DFT results

Crystal  Space group  measured  Method  Remark  Atomic volume [Å^3/atom]
Ag2AuVSe4  P-42m  -  AM05+U  -  27.8
Sc6Bi3Te2S  C2/m  -  DFT (PBEsol)  -  23.9
V5Cr6MoGe4  C2  -  MACE-MPA-0 (machine-learned potential)  -  12.9
Sc4GeO8  C2/m  -  DFT (PBEsol)  -  11.8
KBa2BiO  C2/m  -  r2SCAN meta-GGA  -  31.4
CoNi2Cu  I4/mmm  -  r2SCAN meta-GGA  -  10.9
Zr3ScCo8Al4  Pm-3m  -  HSE06 hybrid DFT  doubtful  14.9
ZrTiCoNiGe2  Pm  -  HISS  -  14.3
Sc4P3Se  Pm-3m  -  HSEsol  -  18.5
Cu3AlIn2Se6  C2  -  HSE06+D3(BJ)  -  21.2
In4GaP3Sb2  Imm2  -  r2SCAN meta-GGA  -  28.1
CoCr2Te4  C2/m  -  MACE-MPA-0 (machine-learned potential)  -  22.6
Y4Hf2As5P  Cm  -  DFT (PBEsol)  -  21.7
Li2BeSi  Imm2  -  r2SCAN meta-GGA  -  11.9
CePd2Si2  I4/mmm  -  SevenNet-l3i5 (machine-learned potential)  -  17.8
ZrNbSi2Bi2  P4mm  -  r2SCAN meta-GGA  -  20.6
MgYAl4  Immm  -  r2SCAN+rVV10  -  19.7
SrCaCr2O8  C2/m  -  HSE06 hybrid DFT  -  14.8
Ti2Rh3Cu  P-3m1  -  DFT (PBEsol)  -  13.7
LaYSbO4I  I4/mmm  -  HSE06 hybrid DFT  -  18.3
NbPt2SeS2Te3  Cm  -  r2SCAN+rVV10  -  24.5
AgInS2  Pmn21  AgInS2 (R-3m): volume 19.76 Å³/atom (diffraction)  r2SCAN+D4  -  24.6
V5InC2  Immm  -  r2SCAN meta-GGA  -  12.0
LiPoO2Br  P21/m  -  r2SCAN+rVV10  -  18.3
MgTaPt2  P4/mmm  -  MACE-MPA-0 (machine-learned potential)  -  16.2
Li2MgCdAs2  P-4m2  -  PET-MAD-S 1.6 (machine-learned potential)  -  20.0
Cs4K3RbCd8Sb4As4  P1  -  MACE-MPA-0 (machine-learned potential)  -  34.5
Ag2ClBr  Fmm2  -  HSE06 hybrid DFT  -  32.8
BeZnTeS  Cm  -  r2SCAN meta-GGA  -  20.9
Sn5S6  C2/m  -  MACE-MPA-0 (machine-learned potential)  -  27.2
Au6Cu3Ga2  P-1  -  r2SCAN meta-GGA  -  15.7
Sr2Ca2SnPb3Te8  C2/m  -  HSE06 hybrid DFT  -  34.8